DFT results

PET-OMat-S (machine-learned potential) run on Y4AgAl3 (I4/mmm) finished: volume = 23.8 Å³/atom
PBEsol run on HfVW2 (#216), on the lattice of NbVW2 finished: electron-phonon coupling constant λ = 0.545, electrons' mean free path at 300 K = 5.239 nm
r²SCAN run on TeO3 (R-3c), -1.6% uniaxial strain along [0001] finished: volume = 11.5 Å³/atom; vs lab value: unstrained TeO3 (R-3c): volume = 11.27 Å³/atom (diffraction)
PBEsol run on RuAlO4 (#14) finished: net magnetic moment = 0.11 μB/atom
r²SCAN run on Ti2NbN3 (#139) finished: elastic constant C33 = 639.3 GPa, elastic constant C44 = 144.7 GPa, Poisson's ratio (Hill average) = 0.252, longitudinal speed of sound in a polycrystal = 9.223 km/s, transverse speed of sound in a polycrystal = 5.307 km/s, elastic Debye temperature = 815.2 K
PET-OMat-S (machine-learned potential) run on Ti2Ni2InBi (#122) finished: bulk modulus = 106 GPa
RPA@r2SCAN run on Sc2SnN (#166) finished: formation energy = -1.33 eV/atom
r²SCAN run on SrAu2Al (R-3m) finished: phonon-limited resistivity at 300 K = 11.7 μΩ cm
r²SCAN run on Mg4CuGa (I422), +3% biaxial strain in the (100) plane finished: volume = 19.3 Å³/atom
HSE06+D3 run on ZnAsS3 (C2/m), +1.5% biaxial strain in the (001) plane finished: calculated band gap = 2.60 eV
r2SCAN+rVV10 run on NbZn (#11) (remark: doubtful: it includes the strain energy of another functional's geometry) finished: formation energy = -0.07 eV/atom
HSE06 run on AlGeS2 (#166) finished: density of states within about 0.2 eV of the Fermi level = 0.165 states/eV per atom, mean Fermi velocity = 8.432 10⁵ m/s
r²SCAN run on Zr2MoCN (#5) (remark: doubtful) finished: phonon-limited resistivity at 300 K = 85.2 μΩ cm
PBEsol run on Al2RuPd (#225) finished: lowest optical phonon at the zone centre (negative if imaginary) = 189.7 cm⁻¹
r2SCAN+D3(BJ)-ATM run on NaKInGaF6 (#216), +3% shear strain between [001] and [110] finished: energy relative to the unstrained cell = 0.578 meV/atom, shear stress = 0.451 GPa
WC run on CaInAlGe2 (P3m1) finished: formation energy = -0.33 eV/atom
HSE06 run on Ni2InSn (#123) finished: calculated band gap = 0.00 eV
MS0 run on Ru (#166) finished: volume = 13.4 Å³/atom; vs lab value: Ru (P63/mmc): volume = 13.55 Å³/atom (diffraction)
PBEsol run on AuCu2Sn (#119) (remark: doubtful) finished: mean Fermi velocity = 8.943 10⁵ m/s
LDA run on Zr3PtCu2Al3 (#189) finished: density of states within about 0.2 eV of the Fermi level = 0.492 states/eV per atom
PBEsol run on PdNiAgIn2 (#156) finished: elastic constant C33 = 207.0 GPa, elastic constant C44 = 30.77 GPa, Drude plasma energy (mean over directions) = 6.201 eV, Drude plasma energy (in the basal plane) = 6.556 eV, Drude plasma energy (along c) = 5.422 eV, resistivity times mean free path, ρλ (mean over directions) = 9.404 10⁻¹⁶ Ω m²
r²SCAN run on Mg2Cd2SSe2Te (#38) (remark: without LO-TO splitting) finished: highest zone-center phonon frequency = 313 cm-1
MACE-MPA-0 (machine-learned potential) run on NaAlSe2 (#5), +1.2% uniaxial strain along [010] finished: energy relative to the unstrained cell = 0.354 meV/atom, uniaxial stress, positive in tension = 0.253 GPa
HLE17 run on Ca5NbO6 (#12), +2.4% uniaxial strain along [100], other dimensions held finished: density of states within about 0.4 eV of the Fermi level = 0.558 states/eV per atom
HSE03 run on ZrTiPd (#129) finished: calculated band gap = 0.00 eV
HISS+SOC run on MgCuTeF (#129) finished: calculated band gap = 1.06 eV
HSE06 run on Fr2Mn2BrCl5 (#38), +2.4% uniaxial strain along [100], other dimensions held (remark: not the ground state) finished: largest spin moment on one atom = 4.623 μB
HSE06 run on Ga6P3SbAs2 (#8) finished: calculated band gap = 0.96 eV
PBEsol run on CaPdAgGa (#160) finished: resistivity times mean free path, ρλ (mean over directions) = 9.949 10⁻¹⁶ Ω m², resistivity times mean free path, ρλ (in the basal plane) = 8.161 10⁻¹⁶ Ω m², resistivity times mean free path, ρλ (along c) = 17.71 10⁻¹⁶ Ω m², Poisson's ratio (Hill average) = 0.307, longitudinal speed of sound in a polycrystal = 3.683 km/s, transverse speed of sound in a polycrystal = 1.943 km/s
PBEsol run on CrFe5Ir2N2 (#139) (remark: doubtful) finished: bulk modulus = 238 GPa
PET-OMat-S (machine-learned potential) run on Pd2Si3 (#194), +1.2% uniaxial strain along [0001] finished: energy relative to the unstrained cell = 1.096 meV/atom, uniaxial stress, positive in tension = 1.790 GPa
PBEsol run on Mg2RuIn (#194) finished: bulk modulus = 86 GPa